Calculated properties

Formula & Symmetry & System & Theory & Remark & Highest zone-center phonon [cm⁻¹] & experiment \\
\hline
RuNi2Zn3 & P4/mmm & - & MACE-MPA-0 (machine-learned potential) & without LO-TO splitting & 205 & - \\
CaBiS2Br & C2/m & under biaxial strain of +3% in the (010) plane, other dimensions fixed & DFT-PBEsol & without LO-TO splitting & 290 & - \\
SrAg2S2 & I41/amd & -1% uniaxial strain parallel to [110] & DFT-r2SCAN & without LO-TO splitting & 338 & - \\
HfIrPdIn & F-43m & - & PET-OMAD-S (machine-learned potential) & without LO-TO splitting & 162 & - \\
Ge2BiSbSe5 & Cm & - & PET-MAD-S 1.6 (machine-learned potential) & without LO-TO splitting & 204 & - \\
ordered ScAl0.75Ga0.25O3 & P-1 & - & DFT-PBEsol & without LO-TO splitting & 699 & - \\
MnZn2CoSe4 & P-42m & +1.5% uniaxial strain parallel to [001] & DFT-PBEsol & doubtful; without LO-TO splitting & 270 & - \\
MgGa2S3Se & P1 & - & DFT-HSE06 & without LO-TO splitting & 359 & - \\
MgHfAuZn & F-43m & - & DFT-HSE06 & without LO-TO splitting & 246 & - \\
Zr3S2Se4 & R3 & at 1 GPa & rVV10 & without LO-TO splitting & 293 & - \\
NbSi2C3 & I-4m2 & - & DFT-PBEsol & without LO-TO splitting & 777 & - \\
FeSi & P6/mmm & - & HISS & doubtful; without LO-TO splitting & 435 & FeSi (cubic, P213): highest zone-centre phonon = 466 cm⁻¹ (single crystal, 20 K, infrared reflectivity with Kramers-Kronig analysis) \\